Computed values

With r²SCAN, we obtain for Au₄Ag₄Ge [I4/mmm] a permittivity at 633 nm (ε1) of -19 and a permittivity at 633 nm (ε2) of 11.
With r²SCAN, we obtain for LaMgPt4 [F-43m] a states at the Fermi level of 0.40 per eV per atom.
With r²SCAN+U, we obtain for PbNi2ScO6 [R3] a magnetisation of 0.32 T and a spin polarisation at Fermi level of 100 %.
Calculations on Sc₆AsTe₃Se₂ [C2/m] with r²SCAN yield an elastic constant (C46) of 19.4 GPa.
With r²SCAN, we obtain for RuMgSr₂O₆ [R3̄] an electrons per atom (filled shells, Ru 4d) of 5.4, a band centre from the Fermi level (filled shells, Ru 4d) of -5.06 eV, an electrons per atom (filled shells, O 2p) of 5.1 and a band centre from the Fermi level (filled shells, O 2p) of -2.75 eV.
Calculations on Cs2CaPu3O12 [P-1] with r²SCAN yield a magnetisation of 0.069 T.
Calculations on BaThP₂O₈ [C2/c] with r²SCAN + spin-orbit coupling yield a valence spin splitting of 0.00 meV, a valence spin splitting coefficient α of 0.00 eV Å, a conduction spin splitting of 0.00 meV and a conduction spin splitting coefficient α of 0.00 eV Å.
Calculations on PbIn2Br6 [R3] with r²SCAN+rVV10 yield a distance to the next valence band of 0.83 eV.
Calculations on KCa₂(HPO₄)(H₂PO₄)₃·2H₂O [P1] with r²SCAN shifted to the HSE06 gap yield a refractive index at 589 nm (at 20° from b) of 1.53, a refractive index at 589 nm (at 15° from c) of 1.55 and a refractive index at 589 nm (at 21° from a) of 1.56.
With r²SCAN+rVV10, we obtain for Ge₂AsTe₄ [C2/m] an interband ε2 (0.5 eV) of 22, an interband ε2 (0.75 eV) of 26, an interband ε2 (1 eV) of 30, an interband ε2 (1.25 eV) of 31, an interband ε2 (1.5 eV) of 32 and an interband ε2 (2 eV) of 37.
Calculations on TlGeBrF₆ [P1] with HSE06 yield a theoretical least direct gap of 2.22 eV, a theoretical band gap with spin-orbit coupling of 2.12 eV and a theoretical least direct gap with spin-orbit coupling of 2.21 eV.
With r²SCAN, we obtain for GaCaSi [I4₁md] a colour CIELAB (L*) of 69, a colour CIELAB (a*) of -2, a colour CIELAB (b*) of -1 and a colour CIELAB (C*) of 2.
With r²SCAN, we obtain for Sn₂NiCa [Cmcm] a plasma frequency of 4.40 eV, a rms Fermi velocity of 6.95 ×10⁵ m/s, a resistivity times mean free path of 18.5 ×10⁻¹⁶ Ω m², a lowest plasma frequency of 4.31 eV, a highest plasma frequency of 4.54 eV and a resistivity times mean free path along best axis of 15.7 ×10⁻¹⁶ Ω m².
Calculations on GaAg₂Ca₂ [Immm] with r²SCAN yield an interband ε2 (0.5 eV) of 34, an interband ε2 (0.75 eV) of 72, an interband ε2 (1 eV) of 46, an interband ε2 (1.25 eV) of 25, an interband ε2 (1.5 eV) of 24 and an interband ε2 (2 eV) of 9.8.
Calculations on Sr2RhAl3 [P63/mmc] with r²SCAN yield a field gradient Vzz (Al) of -2.14 ×10²¹ V/m², a field gradient's asymmetry (Al) of 0.17, a quadrupole coupling size (Al) of 7.59 MHz and a highest NQR line (Al) of 2.26 MHz.
Calculations on FeNbB [P6̄2m] with r²SCAN yield an elastic constant (C11) of 435 GPa, an elastic constant (C12) of 108 GPa, an elastic constant (C13) of 159 GPa, an elastic constant (C33) of 426 GPa and an elastic constant (C44) of 204 GPa.
Calculations on BaSrCrO4 [P21/m] with r²SCAN+U shifted to the HSE06 gap yield a refractive index at long wavelengths of 1.87, an electronic permittivity of 3.49, a refractive index at 589 nm of 1.91, a birefringence at long wavelengths of 0.075, a birefringence at 589 nm of 0.084 and a Abbe number of 28.
Calculations on Ga₅Mo [R3̄c] with r²SCAN yield a states at the Fermi level per eV per atom of its element (Mo 4d) of 0.49, a states at the Fermi level per eV per atom of its element (Ga 4s) of 0.053 and a states at the Fermi level per eV per atom of its element (Ga 4p) of 0.099.
Calculations on SnCs₂As₂ [Ibam] with r²SCAN+rVV10 yield an electron mass (along c) of 0.44 m_e, an electron mass (along b) of 2.8 m_e and an electron mass (along a) of 2.9 m_e.
With r²SCAN, we obtain for gamma-calcium metaphosphate [Cc] a shear modulus of 34.0 GPa, a Young's modulus of 87.0 GPa, a Poisson ratio of 0.28, a density of 2.79 g/cm³, a hydrostatic bulk modulus of 63.1 GPa and a universal anisotropy index of 0.39. Measurements on CaP2O6 (tetragonal) find a density of 2.82 g/cm³. Measurements on CaP2O6 (amorphous) find a Young's modulus of 55.3 GPa (293 K).
Calculations on ZrTl₃Br₆ [P2₁/c] with r²SCAN+rVV10 yield a field gradient Vzz (Zr) of 9.96 ×10²¹ V/m², a field gradient's asymmetry (Zr) of 0.35, a quadrupole coupling size (Zr) of 42.4 MHz and a highest NQR line (Zr) of 12.4 MHz.
Calculations on Ir₆NiMn [P4/mmm] with r²SCAN yield a magnetic moment of 0.00 μB per atom.
With r²SCAN, we obtain for Rh₇La₃Sb₄ [C2/m] a states at Fermi level with spin-orbit coupling of 0.53 per eV per atom.
With r²SCAN, we obtain for RhFeAs [P2₁/m] an electrons per atom (filled shells, As 4p) of 3.6 and a band centre from the Fermi level (filled shells, As 4p) of -5.34 eV.
With r²SCAN+rVV10, we obtain for La4CuAu2Sb8 [I-42m] a mean interband ε2 from 800 to 2500 nm of 17.
With r²SCAN+rVV10, we obtain for USc₃Na₄Te₈ [R3̄m] a distance to the next valence band of its spin of 0.00 eV.
With r²SCAN+rVV10 shifted to the HSE06 gap, we obtain for AcBr₂F [R3m] an onset of direct absorption at 1 per μm of 5.78 eV, a theoretical onset above band gap of 0.46 eV, an onset of direct absorption at 10 per μm of 6.64 eV, a direct absorption at 589 nm of 0.00 per μm and an efficiency of an ideal solar cell 0.5 μm thick by direct absorption of 0.0 %.
With r²SCAN, we obtain for NbRh [Pmma] a density of 10.3 g/cm³.
With r²SCAN, we obtain for Ni₅ScSi₂ [Immm] a shear modulus of 80.0 GPa, a Young's modulus of 208 GPa, a Poisson ratio of 0.30, a density of 6.58 g/cm³, a hydrostatic bulk modulus of 174 GPa and a universal anisotropy index of 0.75.
With r²SCAN, we obtain for Sn₂Ti [I4/mcm] a mean Bader basin volume (Ti) of 12.3 Å³ and a mean Bader basin volume (Sn) of 28.8 Å³.
With r²SCAN+rVV10, we obtain for beta-ferrous selenide [P4/nmm] a gap slope with pressure of -65.9 meV/GPa, a theoretical gap slope with log volume of 1.63 eV, a theoretical least direct gap slope with log volume of 1.40 eV, a log moment slope with log volume of 0.19 and a hydrostatic bulk modulus of 24.7 GPa. In the lab, it shows a bulk modulus of 30 GPa (tetragonal, high-pressure X-ray diffraction).
With r²SCAN, we obtain for AgCu₃ [Pmmm] a reflectance (450 nm) of 59 %, a reflectance (550 nm) of 67 %, a reflectance (633 nm) of 77 % and a reflectance (650 nm) of 80 %.